Simulation summary

La2PBr2 (space group P-3m1, no. 164) by isotropic Eliashberg theory in r2SCAN → superconducting temperature by isotropic Eliashberg theory 0.0 K
Ga (space group Cmcm, no. 63) by DFT-r2SCAN → volume 18.1 Å³/atom [experimental value: volume = 18.68 Å³/atom (257 K, diffraction)]
Na4Cd3ZnF12 (space group R3, no. 146) by DFT-r2SCAN → magnetic moment 0.00 μB/atom
Lu3InZr2F20 (space group P1, no. 1) by DFT-r2SCAN → formation energy -3.97 eV/atom
Ba2SrI6 (space group P-62m, no. 189) by r2SCAN+rVV10 → formation energy -2.05 eV/atom
Mg2PdB2 (space group R-3m, no. 166) by DFT-r2SCAN → formation energy -0.29 eV/atom
Hg3Mo3Te2Se4 (space group P321), no spin by r2SCAN+rVV10 → density 8.46 g/cm³, cohesive energy 3.43 eV/atom
Rb2CdCl2F2 (space group I4/mmm) by r2SCAN+rVV10 → density 4.03 g/cm³, energy above competing phases -13 meV/atom, cohesive energy 3.48 eV/atom
ZrBe5 (space group P6/mmm) by r2SCAN+rVV10 → volume 10.4 Å³/atom
Rb2ZrBr6 (space group Fm-3m) by DD-r2SCANH with spin-orbit coupling → excess of the least direct gap over the band gap by DD-r2SCANH 0.00 eV
In3AsSe3 (space group R3m, no. 160) by a calculation of effective masses (r2SCAN on HSE06+D3's structure, without spin-orbit coupling) → mean hole mass 1.42 mₑ, density-of-states mass of the electrons 0.09 mₑ, electron mass in the lightest direction 0.09 mₑ, electron mass in the heaviest direction 0.10 mₑ, electrons' distance to the next band at their edge 1.56 eV, density-of-states mass of the holes 3.16 mₑ
Zr3Ru3As2P (space group P-62m, no. 189) by linear response in PBEsol → electron-phonon coupling λ 1.00